Computed values

PBE run on Ge3N4 in P31c, -1% uniaxial strain along [0001] finished: average volume per atom = 12.7 Å^3/atom
SevenNet-0 (machine-learned potential) run on VO2 in I4/mmm, tetragonal, +3% uniaxial strain along [001] finished: average volume per atom = 24.8 Å^3/atom; vs experimental value: unstrained VO2 (P21/c): volume = 9.79 Å³/atom (diffraction)
PET-OMat-S (machine-learned potential) run on dolomite-type MgCdC2O6 in R-3, rhombohedral finished: average volume per atom = 10.8 Å^3/atom; vs experimental value: volume = 10.30 Å³/atom (diffraction)
PBEsol run on CaPd2Cd in Fm-3m, cubic finished: lattice parameter a = 6.647 Å, ρ = 8.261 g/cm^3, average nearest-neighbor distance = 2.878 Å
PBE+U run on FeMn2As2O9 in I4cm, tetragonal finished: magnetization M = 1.00 μ_B/atom
rev-vdW-DF2 run on PbTiCSe in R3m, rhombohedral, +0.75% biaxial strain in the (0001) plane finished: computed bandgap energy = 0.39 eV
r2SCAN run on BaIrAgIn2 in I4mm, +1% uniaxial strain along [110] finished: mean strain normal to the load axis = -0.339 %
PET-MAD-S 1.6 (machine-learned potential) run on hexagonal WC finished: average volume per atom = 10.5 Å^3/atom; vs experimental value: volume = 10.32 Å³/atom (diffraction)
EAM (force field) run on NiCuAl2 in P4/mmm, tetragonal (remark: doubtful: it relaxed to a cell whose proportions differ from the given one's by over 8%) finished: stiffness matrix element C11 = 93.47 GPa, stiffness matrix element C12 = 9.29 GPa, stiffness matrix element C13 = 78.24 GPa, stiffness matrix element C33 = 149.4 GPa, stiffness matrix element C44 = 42.61 GPa
PBE run on TiSiC2 in P63mc, hexagonal finished: average volume per atom = 11.8 Å^3/atom
SevenNet-0 (machine-learned potential) run on GaAlN2O8 in C2, monoclinic finished: wavenumber of the lowest-lying optical phonon at the Brillouin zone centre (negative if imaginary) = 90.74 cm-1
MACE-MPA-0 (machine-learned potential) run on MgZnO2 in P3m1, at 5 GPa finished: average volume per atom = 11.8 Å^3/atom
PBEsol run on Ru6MoSi6 in P6/mmm, hexagonal finished: E_f = -0.29 eV per atom
MACE-MPA-0 (machine-learned potential) run on In3AlGa2N6 in P31m, trigonal finished: average volume per atom = 13.6 Å^3/atom
PBE0 run on Cu4ICl3 in P-43m, cubic, -3% biaxial strain in the (111) plane, other dimensions held (remark: doubtful: the pseudopotential, basis or grid may have caused an error) finished: computed smallest direct gap = 2.428 eV
PBE run on RbNbN2 in R-3m, rhombohedral finished: stiffness matrix element C13 = 29.37 GPa, stiffness matrix element C33 = 235.4 GPa, stiffness matrix element C44 = 45.87 GPa, isotropic Poisson ratio (VRH) = 0.227, polycrystalline P-wave velocity = 6.319 km/s, isotropic aggregate VS = 3.758 km/s
PBEsol run on LuAu2In in Fm-3m, cubic, +1.5% biaxial strain in the (001) plane finished: average DOS within approximately ±0.2 eV of the Fermi level = 0.403 states/eV per atom, mean Fermi velocity ⟨vF⟩ = 8.869 10⁵ m/s
PBE+D3(BJ) run on VCl2 in C2/m, monoclinic, +1.5% biaxial strain in the (001) plane finished: maximum atom-resolved spin moment = 2.396 μB, strain energy = 1.488 meV/atom, half-trace of the in-plane stress tensor (compression negative) = 1.137 GPa
SCAN run on InAlSb2 in R3m, rhombohedral, -0.75% biaxial strain in the (0001) plane finished: computed bandgap energy = 0.61 eV
GFN1-xTB (tight binding) run on InGaN2 in P3m1, trigonal, +2.4% biaxial strain in the (0001) plane finished: strain energy = 8.159 meV/atom, half-trace of the in-plane stress tensor (compression negative) = 3.555 GPa
PBE+D3(BJ) run on SnSi4C5 in R3m, rhombohedral (remark: doubtful: it includes the strain energy of another functional's geometry) finished: E_f = 0.05 eV per atom
r2SCAN run on Ta2NbW2C5 in C2/m, monoclinic finished: d_min(W–first shell) = 2.143 Å, maximum distance from W to its first-shell neighbors = 2.324 Å
PBE run on WSi3O8 in C2, monoclinic (remark: doubtful: it includes the strain energy of another functional's geometry) finished: E_f = -2.39 eV per atom
r²SCAN+D3(BJ) run on BiTeCl in P63mc, +0.75% uniaxial strain along [0001] finished: average volume per atom = 33.3 Å^3/atom